(110)-oriented Mg2SnSiP4 surface (#82)
functional: r2SCAN+rVV10
surface energy: 0.96 J/m²

HfTi3C4 (#166)
functional: DFT-r2SCAN
volume: 10.7 Å³ per atom

Ti8Sb (#148)
functional: DFT-r2SCAN
shear modulus: 51 GPa
Young's modulus: 132 GPa

Fe3CoGa (#166)
functional: DFT-r2SCAN
net moment: 1.84 μB per atom

CdGeAsP (#24)
functional: DFT-r2SCAN
net moment: 0.00 μB per atom

YBiO4 (#13)
functional: DFT-r2SCAN
energy of formation: -2.21 eV per atom

MgZnSe2 (#122), neutral selenium vacancy defect
functional: DFT-HSE06
change of the net moment by a vacancy: 0.00 μB

BaMg8Al4 (I4/mmm), interstitial Cl
functional: DFT-r2SCAN
binding energy of one added Cl atom: 1.91 eV
volume that one added Cl atom takes up: 23.1 Å³
change of the cell's net moment with one Cl atom added: 0.00 μB

Zr2TaC3 (Pnma)
functional: DFT-r2SCAN
density: 8.97 g/cm³
energy above competing phases: 21 meV/atom
cohesive energy: 7.95 eV/atom
states at Fermi level: 0.23 per eV per atom

Ti2Si2O7 (#12)
functional: r2SCAN+U
energy of formation: -3.15 eV per atom

(1-11)-oriented Lu7Y8MnO16(O2)8 surface (#1)
functional: DFT-r2SCAN
surface energy: 1.14 J/m²

rhombohedral YOF
functional: DFT-r2SCAN
volume: 13.1 Å³ per atom
lab value: volume 13.10 Å³/atom (diffraction)